Simulation summary

formula; space group; case; measured; theory; result
Co2B; I4/mcm; -; a = 5.016, c = 4.22 Å (CuAl2 type, X-ray powder diffraction); PBE+D3; "unit-cell edge length a 4.912 angstrom; cell parameter along the c axis 4.201 angstrom"
C15 CaAl2; Fd-3m, #227; -; bulk modulus 47 GPa; OFR2; bulk modulus K 61 GPa
tetragonal DyVO4; I41/amd, #141; -; C66 15 GPa (tetragonal I4_1/amd, 298 K, Brillouin scattering); HSE06+D3; "elastic stiffness constant C33 346 GPa; elastic stiffness constant C44 51.5 GPa; elastic stiffness constant C66 17.4 GPa"
orthorhombic Ba2YCu4O8; Cmmm, #65; -; bulk modulus 112 GPa (powder, X-ray diffraction); PBEsol, Reuss's bound, as under hydrostatic pressure; bulk modulus K 115 GPa
CsCl-type LaMg; -; -; a = 3.973 Å (CsCl type); SCAN; unit-cell edge length a 3.964 angstrom
CaV2O6; C2/m; -; -; HSE06+D3; ε_inf 3.59
cubic CdS; F-43m, #216; -; volume 24.81 Å³/atom (diffraction); PBE+D3; average volume per atom 25 A^3/atom
SrAl2O4; P21; on the r2SCAN structure; optical gap 6.5 eV (onset of fundamental absorption in VUV spectra); G0W0@r2SCAN, plus r2SCAN's shift by spin-orbit coupling; computed direct gap Eg^dir 7.41 eV